Ga3AlP4 in Pmm2, neutral Al vacancy, 32-atom cell; DFT (PBE) (remark: doubtful: the moment doesn't fit the electron count, so bands are partly filled on this k-mesh); net spin moment of the cell: 1.881 μB; largest spin moment on one atom: 0.135 μB
zinc-blende SiGe in F-43m; PET-MAD-S 1.6 (machine-learned potential); shear modulus (Hill average): 47.40 GPa; Young's modulus (Hill average): 118.2 GPa; elastic constant C11: 123.8 GPa; elastic constant C12: 55.04 GPa; elastic constant C44: 58.76 GPa; Poisson's ratio (Hill average): 0.247
Mg<sub>2</sub>CdZn<sub>3</sub>O<sub>6</sub> in C2; hybrid DFT (HSE06) (remark: doubtful: it includes the strain energy of another functional's geometry); energy of mixing from MgZnO2 and CdZnO2 in the P-4m2 structure: 2.369 meV/atom
AgCuIn4 in I422, (100) surface, 6.9 Å film; DFT (PBE); surface energy: 0.48 J/m2
TiVO<sub>4</sub> in Cmmm, neutral vanadium on the Ti site, supercell of 24 atoms; DFT-LDA (remark: doubtful: the average over energy may be far from the value at the Fermi level itself, and can even change the other way); density of states within about 0.4 eV of the Fermi level: 0.475 states/eV per atom; spin polarisation near the Fermi level: 75.64 %
InGa<sub>3</sub>Al<sub>2</sub>N<sub>6</sub> in P3m1, neutral N-site vacancy (site 1 of 6), supercell of 36 atoms; WC; net spin moment of the cell: 0.967 μB; largest spin moment on one atom: 0.114 μB
InGaSe<sub>2</sub> in P3m1, two-dimensional (2D) nanosheet, thickness of 4 layers; optB86b-vdW; theoretical smallest direct gap: 0.613 eV
rutile VO<sub>2</sub>(100), slab thickness = 11.5 Å; DFT-LDA (remark: doubtful: it includes the strain energy of another functional's geometry); surface energy: 1.06 J/m2
HfZrO<sub>4</sub> in Pban, neutral Zr-site vacancy, supercell of 24 atoms; DFT (PBE); mean outward shift of the defect site's first shell of neighbours: 0.108 Å; largest shift of a host atom: 0.196 Å
rutile HfO<sub>2</sub>(110), slab thickness = 6.9 Å; r2SCAN+rVV10; surface energy: 1.19 J/m2
In2TeSe in R3m, sheet, 1 layer; PBE+D3(BJ) (remark: doubtful); ionization energy: 5.59 eV
Zr<sub>2</sub>HfTiO<sub>8</sub> in P1; DFT-LDA; theoretical band gap: 2.83 eV
ZrMoS4 in P-6m2; GFN1-xTB (tight binding) (remark: doubtful: it relaxed to a cell whose proportions differ from the given one's by over 8%); density of states within about 0.4 eV of the Fermi level: 0.218 states/eV per atom
InAlPAs in P3m1; DFT (PBE); energy of formation: -0.37 eV/atom
TaNbN<sub>2</sub> in P-6m2, Bi replacing Ta, 1 in every 9 substituted; DFT (PBE); density of states within about 0.4 eV of the Fermi level: 0.204 states/eV per atom
BiSbFe<sub>2</sub>O<sub>6</sub> in R3, Sn replacing Fe (6-fold site), 1 in every 8 substituted; DFT (PBE) (remark: doubtful: the moment doesn't fit the electron count, so bands are partly filled on this k-mesh); net spin moment of the cell: 4.492 μB; largest spin moment on one atom: 3.722 μB
Li<sub>2</sub>TaNbO<sub>6</sub> in Amm2, neutral Li-site vacancy, supercell of 30 atoms; DFT-LDA (remark: doubtful: the moment doesn't fit the electron count, so bands are partly filled on this k-mesh); net spin moment of the cell: 0.892 μB; largest spin moment on one atom: 0.165 μB
Cr<sub>2</sub>VTe<sub>4</sub>(001) in C2/m, slab thickness = 18.4 Å; DFT (PBE); density of states within about 0.2 eV of the Fermi level: 0.529 states/eV per atom; spin polarisation near the Fermi level: 80.68 %; largest spin moment on one atom: 3.489 μB
α-GeTe; PET-OMAD-S (machine-learned potential); volume: 26.1 Å³/atom; vs measured: GeTe (Fm-3m): volume 26.81 Å³/atom (diffraction)
Hf<sub>3</sub>Zr<sub>2</sub> in C2/m; DFT-LDA (remark: doubtful: it includes the strain energy of another functional's geometry); energy of formation: 0.05 eV/atom
InGaO<sub>3</sub> in Cm, neutral In-site vacancy (4-fold site), 30-site supercell, all Δμ = 0 relative to the elemental phases; SevenNet-l3i5 (machine-learned potential); defect formation energy: 7.44 eV
rock-salt InP(110) in Fm-3m, slab thickness = 5.9 Å; rev-vdW-DF2; surface energy: 0.90 J/m2; vs measured: InP (F-43m): surface energy 0.86 J/m² ((110) face, fracture surface energy)
CdO in Fm-3m, (110) surface, 6.6 Å film; DFT (r2SCAN); density of states within about 0.2 eV of the Fermi level: 0.149 states/eV per atom
RuCoAl in I4mm; MACE-MPA-0 (machine-learned potential) (remark: without LO-TO splitting); top optical phonon: 240 cm-1